Calculated properties

crystal & space group & case & method & remark & ω$_{max}$(Γ) [cm-1] & observed \\
\hline
27R-silicon carbide & - & +3% uniaxial strain along [1-100], other dimensions held & MEAM (force field) & without LO-TO splitting & 1178 & unstrained SiC (3-layer polytype, F-43m): highest zone-centre phonon = 795 cm⁻¹ (Raman) \\
Al$_4$PAs$_2$Sb & #121 & - & DFT (PBEsol) & without LO-TO splitting & 408 & - \\
MgCaRb$_2$F$_6$ & #225 & at 1.5 GPa & DFT (PBEsol) & without LO-TO splitting & 490 & - \\
tetragonal copper cadmium germanium selenide & - & -1.2% biaxial strain in the (001) plane & DFT (PBEsol) & without LO-TO splitting & 264 & unstrained Cu2CdGeSe4 (Pmn21): highest zone-centre phonon = 277 cm⁻¹ (powder, 295 K, micro-Raman) \\
B4NPAs2 & Pm & - & DFT (PBEsol) & without LO-TO splitting & 871 & - \\
YNbO4 & P2/c & - & HISS & without LO-TO splitting & 849 & YNbO4 (M fergusonite (monoclinic), C2/c): highest zone-centre phonon = 815 cm⁻¹ (powder, Raman-active modes only, Raman spectroscopy) \\
stannite Cu2CdSnSe4 & I-42m & -3.6% biaxial strain in the (100) plane, other dimensions held & CHGNet 0.3.0 (machine-learned potential) & without LO-TO splitting & 195 & - \\
MnTiBa$_2$Se$_6$ & #164 & +0.75% biaxial strain in the (0001) plane & DFT (PBEsol) & not the ground state; without LO-TO splitting & 290 & - \\
Ca$_4$Po$_3$Te & #221 & +1.2% biaxial strain in the (001) plane & DFT (PBEsol) & without LO-TO splitting & 166 & - \\
AgNa$_2$AsSe$_4$ & #82 & - & DFT (PBEsol) & without LO-TO splitting & 271 & - \\
GaScN$_2$ & #8 & - & HSE06 hybrid DFT & without LO-TO splitting & 713 & - \\
ZrScN$_2$ & #123 & -1% uniaxial strain along [110] & optPBE-vdW & without LO-TO splitting & 512 & - \\
ZrTeHBr & #160 & on the lattice of ZrTeHI & r²SCAN+D3(BJ) & without LO-TO splitting & 934 & - \\
C40 tungsten disilicide & - & +0.8% uniaxial strain along [11-20] & DFT (PBEsol) & without LO-TO splitting & 421 & WSi2 (I4/mmm): highest zone-centre phonon = 450 cm⁻¹ (film, Raman scattering) \\
BiLi$_2$NaCl$_6$ & #146 & - & DFT (PBEsol) & without LO-TO splitting & 275 & - \\
4H-silver & #194 & -1% biaxial strain in the (0001) plane & r2SCAN meta-GGA & without LO-TO splitting & 168 & - \\